Simulation summary

Q: What does r2SCAN give for Fe2Pd2Pt5 in C2/m?
A: The volume is 15 Å³ per atom.

Task: estimate the r2SCAN result for Sc6AgIn5 in Cmmm.
Answer: volume 22 Å³ per atom

Q: What does r2SCAN+rVV10 give for NaNpSeS in R3m?
A: The volume is 26 Å³ per atom.

Q: What does r2SCAN+rVV10 give for FrInSe in Cmcm?
A: The volume is 37 Å³ per atom.

Task: estimate the r2SCAN+U result for Mn3O(SeO3)3 in C2/m.
Answer: volume 14 Å³ per atom

Q: What does r2SCAN+rVV10 give for C$_{11}$H$_9$F$_2$N$_3$O$_2$ in P2$_1$?
A: The volume is 10 Å³ per atom.

Q: What does r2SCAN give for Zr(C$_2$O$_4$)(OH)$_2$ in C2/c?
A: The volume is 10 Å³ per atom.
Experiment gives it a volume of 10.13 Å³/atom (293 K, diffraction).

Task: estimate the r2SCAN result for Sr$_2$Rh$_3$Sn in R$\bar{3}$m.
Answer: volume 21 Å³ per atom

Q: What does r2SCAN+rVV10 give for La$_3$Pt$_3$Bi$_4$ in I$\bar{4}$3d?
A: The volume is 26 Å³ per atom.

Task: estimate the r2SCAN+rVV10 result for Li$_3$Sb$_{11}$S$_{18}$ in P1.
Answer: volume 24 Å³ per atom

Q: What does r2SCAN give for Cu3HfS4 in Amm2?
A: The volume is 18 Å³ per atom.

Q: What does r2SCAN give for CaCu$_9$Sn$_4$ in I4/mcm?
A: The volume is 16 Å³ per atom.

Q: What does r2SCAN+rVV10 give for Cs$_3$NpPu$_3$Te$_8$ in R$\bar{3}$m?
A: The volume is 43 Å³ per atom.

Q: What does r2SCAN give for FrOCN in Ima2?
A: The volume is 23 Å³ per atom.

Task: estimate the r2SCAN+rVV10 result for KTlCl$_4$ in I4$_1$/a.
Answer: volume 29 Å³ per atom
As measured, it has a volume of 30.33 Å³/atom (diffraction).

Task: estimate the r2SCAN+rVV10 result for C$_{16}$H$_{12}$O$_2$S$_2$ in P2$_1$/c.
Answer: volume 10 Å³ per atom
Experimentally, it has a volume of 10.63 Å³/atom (298 K, diffraction).

Task: estimate the r2SCAN+U result for Ba$_5$Ti$_4$TaO$_{15}$ in Cmmm.
Answer: volume 13 Å³ per atom

Task: estimate the r2SCAN result for Pr$_2$W$_2$O$_9$ in P2$_1$/c.
Answer: volume 13 Å³ per atom
Measurements on Pr2W2O9 (P21/c) find a volume of 12.95 Å³/atom (diffraction).

Q: What does r2SCAN give for Ru$_2$NbSi in P4/mmm?
A: The volume is 14 Å³ per atom.

Task: estimate the r2SCAN+rVV10 result for Rb$_4$SmTm$_3$Se$_8$ in R$\bar{3}$m.
Answer: volume 30 Å³ per atom

Task: estimate the r2SCAN result for La$_2$Fe$_3$Ge$_5$ in C2/m.
Answer: volume 18 Å³ per atom

Task: estimate the r2SCAN+rVV10 result for NiVSe$_2$ in P2$_1$/c.
Answer: volume 18 Å³ per atom

Q: What does r2SCAN give for Sc4Ir3Zn in R-3m?
A: The volume is 17 Å³ per atom.

Task: estimate the r2SCAN result for Ti$_4$Zn$_3$Ga in Pmmm.
Answer: volume 15 Å³ per atom